Task: estimate the PBEsol result for a (100) slab of SrZn2GeSi in No. 107 (4.3 Å thick).
Answer: D(E) averaged from about 0.2 eV below to about 0.2 eV above E_F 0.389 states/eV per atom

Q: What does r2SCAN give for a neutral Vac_Ru center in V2Ru in No. 139 (27-atom supercell, Ru-rich conditions)?
A: The defect formation enthalpy ΔH_f is 3.3 eV.

Q: What does HSE06 give for rh-indium sesquioxide?
A: The computed minimum vertical band gap is 2.768 eV.
In the lab, In2O3 (bixbyite, Ia-3) shows an optical gap of 3.71 eV.

Task: estimate the r²SCAN+D3(BJ) result for NbOBr2 (niobium oxydibromide) in No. 2.
Answer: electron effective mass 0.84 m0

Task: estimate the HSE06 result for a neutral N_S center in Li9NS3 in No. 221 (supercell size: 52 atoms).
Answer: mean outward NN displacement Δr around the defect -0.096 Å and largest host-atom relaxation distance 0.256 Å

Q: What does HISS give for a (110) slab of Sr2SnO4 (distrontium stannate) in No. 64 (7.8 Å thick)?
A: The computed minimum vertical band gap is 4.830 eV.
When bulk Sr2SnO4 (Cmce) is measured, the optical gap is 4.6 eV (roughly, at an unstated temperature, by optical absorption).

Q: What does PBEsol give for FeNi2 in No. 63 (remark: without LO-TO splitting)?
A: The highest Γ-point phonon frequency is 290 cm-1.

Task: estimate the r2SCAN result for a (110) slab of La5Se4S in No. 139 (6.0 Å thick).
Answer: avg. NN distance r_NN 2.994 Å, film thickness (nucleus to nucleus) 3.505 Å and shortest nearest-neighbor distance 2.887 Å

Task: estimate the HSE06 result for TaVSi2AsP in P4mm.
Answer: average volume per atom 14 A^3/atom

Task: estimate the r2SCAN result for Au4Al3 in No. 139.
Answer: length of lattice vector a 3.471 Å and cell parameter along the c axis 19.12 Å

Q: What does PBEsol give for a (11-20) slab of Sc4GaC2Sb in No. 187 (6.6 Å thick)?
A: The vacuum work function is 3.0 eV.

Task: estimate the LDA result for TaNi2Te3 in P21/m.
Answer: D(E) averaged from about 0.4 eV below to about 0.4 eV above E_F 0.570 states/eV per atom

Task: estimate the BLYP+U result for CuAgZnBr4 in P222.
Answer: electron effective mass 0.29 m0

Q: What does PBEsol give for Rb3CoH6 in No. 225?
A: The computed E_gap is 1.9 eV.

Task: estimate the r2SCAN result for LiNaPb2BrCl5 in No. 1.
Answer: computed E_gap 4.2 eV

Q: What does r2SCAN give for a (100) slab of YZrAs in No. 129 (10.2 Å thick)?
A: The vacuum work function is 3.6 eV.

Q: What does r2SCAN give for a neutral F_i center in Cs3IrF6 in No. 12 (supercell size: 30 atoms)?
A: The total spin moment m_s of the cell is 1 Bohr magnetons.

Task: estimate the r2SCAN result for Y2Sc2Ag3Hg5 in No. 1 (remark: doubtful: it includes the strain energy of another functional's geometry).
Answer: mixing energy relative to YScAg4 and YScHg4 in the C2/m structure 9.193 meV atom⁻¹

Task: estimate the r2SCAN result for Mn5Co6Ge in No. 71.
Answer: E_form -0.2 eV per atom

Task: estimate the HLE16 result for an ultrathin sheet of AlPSiS in No. 156 (3L).
Answer: m_h* (harmonic average over directions) 6.676 m0

Q: What does optB86b-vdW give for a (010) slab of InAl2N3 in No. 44 (14.6 Å thick)?
A: The conduction band minimum below the vacuum level is 4.4 eV.

Task: estimate the PBEsol result for LaNiCuAl2 in P4/nmm.
Answer: min. optical phonon freq. at Γ (imag. as negative) 45.67 cm-1

Q: What does PBEsol give for Pb4SnTe5 in No. 139?
A: The θ_D from elastic constants is 192.4 K.

Q: What does N12-SX give for a Nb_Sn center (site 1 of 3) in ZrSn3S8 in No. 156 (on 1 of 9 sublattice sites)?
A: The computed energy gap between occupied and unoccupied states is 0.000 eV.

Task: estimate the r²SCAN+SOC result for a (10-10) slab of SrAu2AgZn2 in No. 164 (11.6 Å thick).
Answer: vacuum work function 4.0 eV

Q: What does LDA give for an ultrathin sheet of Ga2SnI6 in No. 146 (2L)?
A: The electron effective mass is 0.44 m0.

Task: estimate the SCAN result for Fe2SiGe in No. 123.
Answer: mixing energy relative to FeSi and FeGe in the Pm-3m structure 41.23 meV atom⁻¹

Q: What does r2SCAN give for the (110) surface of FeZn2 in I4/mmm (3.6 Å film)?
A: The net magnetization is 0.9 μB per atom.

Task: estimate the PBEsol result for a (10-10) slab of Rh3Sn in No. 194 (4.8 Å thick).
Answer: D(E) averaged from about 0.2 eV below to about 0.2 eV above E_F 1.307 states/eV per atom

Task: estimate the PBEsol result for AuSbTe in No. 15.
Answer: computed energy gap between occupied and unoccupied states 0.000 eV and computed widest DOS gap near the Fermi level E_F 0.371 eV

Q: What does r2SCAN give for a neutral V_Nb center (site 2 of 3) in Nb10Ge7 in No. 162 (supercell size: 34 atoms)?
A: The D(E) averaged from about 0.4 eV below to about 0.4 eV above E_F is 0.518 states/eV per atom.

Task: estimate the HSE06 result for Ca4AuAg2In in R-3m.
Answer: D(E) averaged from about 0.4 eV below to about 0.4 eV above E_F 0.462 states/eV per atom